With PBEsol, we obtain for rock-salt YSe (Fm-3m) a lattice constant a of 5.692 Å, a density of 6.047 g/cm³, a mean distance to the nearest neighbour of 2.846 Å, a shortest distance from Y to its first shell of neighbours of 2.846 Å and a longest distance from Y to its first shell of neighbours of 2.846 Å. Experimentally, it has a = 5.701 Å (powder X-ray diffraction).

With PBEsol, we obtain for NaFeSn2O6 (C2/c) (spins ferromagnetic) a volume of 13.9 Å³/atom.

Calculations on AlCl3 (R-3c) with vdW-DF-cx yield a formation energy of -1.84 eV/atom. As measured, AlCl3 (hexagonal) has a formation enthalpy of -704.2 kJ/mol (298 K).

With GFN1-xTB (tight binding), we obtain for ordered GaP<sub>0.25</sub>As<sub>0.5</sub>Sb<sub>0.25</sub> (P1, triclinic) (P1 order with 80% unlike pairs) a volume of 24.8 Å³/atom.

With WC, we obtain for an atomically thin sheet of TiF<sub>3</sub> (+2% biaxial strain in its plane) a density of states within about 0.2 eV of the Fermi level of 0.984 states/eV per atom, a spin polarisation near the Fermi level of 100 % and a largest spin moment on one atom of 0.735 μB.

Calculations on ordered LiGa<sub>0.5</sub>Al<sub>0.5</sub>Ge (R3m, rhombohedral) (+5.4% shear strain between [11-20] and [0001]) with PBE (remark: without LO-TO splitting) yield a highest zone-center phonon frequency of 358 cm-1.

Calculations on VReSe<sub>4</sub> (P-6m2, hexagonal) with PBE+D3(BJ) yield a net magnetic moment of 0.15 μB/atom.

Calculations on MgIn2SiO6 (I4/m) with MACE-MPA-0 (machine-learned potential) (remark: without LO-TO splitting) yield a highest zone-center phonon frequency of 873 cm-1.

With PBEsol, we obtain for Mg3GaC (Pm-3m) a bulk modulus of 68 GPa.

With GFN1-xTB (tight binding), we obtain for Bi8Te9 (R-3m) a volume of 30.8 Å³/atom. When it is measured, the volume is 34.02 Å³/atom (diffraction).

Calculations on KLiNb2O6 (C2) (+0.8% biaxial strain in the (001) plane) with rSCAN yield a calculated band gap of 3.84 eV.

With r2SCAN, we obtain for WCO (C2/m, monoclinic) a mean distance from the O site to its 15 nearest neighbours of 2.535 Å.